DFT results

r²SCAN gives YGd₃SbAs₃ [Pm3̄m] a mean atomic volume of 26.7 Å³/atom. PBE gives Lu₂BaF₈ [I222] a mean atomic volume of 13.7 Å³/atom. r2SCAN+rVV10 gives Th2CCl2 [P-3m1] a mean atomic volume of 24.2 Å³/atom. r²SCAN predicts that CuAg₂O₂ [Immm] has a mean atomic volume of 12.9 Å³/atom. PBE predicts that SnS2O7 [C2] has a mean atomic volume of 17.7 Å³/atom. r²SCAN predicts that LuScB4 [P6/mmm] has a mean atomic volume of 10.6 Å³/atom. r²SCAN predicts that Pb₂TlSm [P4/mmm] has a mean atomic volume of 28.5 Å³/atom. r²SCAN predicts that SnFeCu₂S₄ [I4̄2m] has a mean atomic volume of 19.7 Å³/atom. Experiment gives it a volume of 19.91 Å³/atom (diffraction). r²SCAN gives Ni₈Ta [I4/mmm] a mean atomic volume of 11.2 Å³/atom. r2SCAN0 predicts that SrF₂ [P6̄2m] has a mean atomic volume of 14.4 Å³/atom. Experimentally, SrF2 (Fm-3m) has a volume of 16.26 Å³/atom (diffraction). HSEsol gives CdNa₆Se₄ [P6₃mc] a mean atomic volume of 25.2 Å³/atom. r²SCAN predicts that Mn₅SiC [Cmcm] has a mean atomic volume of 11.2 Å³/atom. Experimentally, Mn5SiC (Cmc21) has a volume of 11.16 Å³/atom (diffraction). r²SCAN predicts that LiBO2 [P212121] has a mean atomic volume of 9.4 Å³/atom. Experiment gives LiBO2 (P21/c) a volume of 9.26 Å³/atom (diffraction). r²SCAN gives hexagonal NiTlF₃ a mean atomic volume of 14.1 Å³/atom. r²SCAN gives CaSiF₆ [Cmc2₁] a mean atomic volume of 11.9 Å³/atom. r²SCAN gives Be2AlVN4 [Pc] a mean atomic volume of 9.1 Å³/atom.